DFT results

With MACE-MPA-0 (machine-learned potential), we obtain for SnGeTe2 in R-3m (under biaxial strain of +1% in the (11-20) plane) a V/N of 30.1 A^3/atom. With GGA-PBEsol, we obtain for CdZn3S4 in P3m1 a V/N of 20.5 A^3/atom. With DFT-LDA, we obtain for ZrCo6Ge6 in P6/mmm (under biaxial strain of +0.8% in the (11-20) plane) a V/N of 12.6 A^3/atom. In experiments on unstrained ZrCo6Ge6 (P6/mmm), the volume is 13.32 Å³/atom (diffraction). Calculations on HfTiC2 in P4/mmm with optB88-vdW yield a V/N of 11.5 A^3/atom. Calculations on InGaTe2 in P63mc with PBE+D3(BJ) yield a V/N of 32.6 A^3/atom. Calculations on A15 Mo3Ga in Pm-3n (+0.75% uniaxial strain along [001]) with PET-OMat-S (machine-learned potential) yield a V/N of 15.3 A^3/atom. In experiments on unstrained Mo3Ga (Pm-3n), the volume is 15.06 Å³/atom (30 K, diffraction). Calculations on YGaAl2N4 in C2/m (+0.5% axial strain in the [100] direction) with PET-MAD-S 1.6 (machine-learned potential) yield a V/N of 10.2 A^3/atom. With GGA-PBE, we obtain for NaLiTaNbO6 in R3 (under biaxial strain of +3% in the (11-20) plane) a V/N of 12.3 A^3/atom. With DFT-LDA, we obtain for CsRbPtCl6 in F-43m (under 6 GPa) a V/N of 21.6 A^3/atom. With MACE-MPA-0 (machine-learned potential), we obtain for δ-WN in P-6m2 a V/N of 9.8 A^3/atom. In the lab, WN (P-6m2) shows a volume of 10.23 Å³/atom (diffraction). Calculations on HfCo6Ge6 in P6/mmm with GGA-PBE yield a V/N of 13.3 A^3/atom. With r2SCAN+rVV10, we obtain for AsSbSTe2 in R3m (under 3 GPa) a V/N of 25.8 A^3/atom. Calculations on La2TiFeO6 in R-3 (under biaxial strain of -1% in the (0001) plane) with SevenNet-l3i5 (machine-learned potential) yield a V/N of 12.6 A^3/atom. With PET-MAD-S 1.6 (machine-learned potential), we obtain for Mg3Cd3Sb4 in P-42m (at 3 GPa) a V/N of 28.0 A^3/atom. Calculations on Ga2BP3 in Imm2 (under biaxial strain of +3% in the (001) plane) with MACE-MPA-0 (machine-learned potential) yield a V/N of 18.0 A^3/atom. With rev-vdW-DF2, we obtain for Cr2OTeCl2 in Pmm2 a V/N of 22.3 A^3/atom.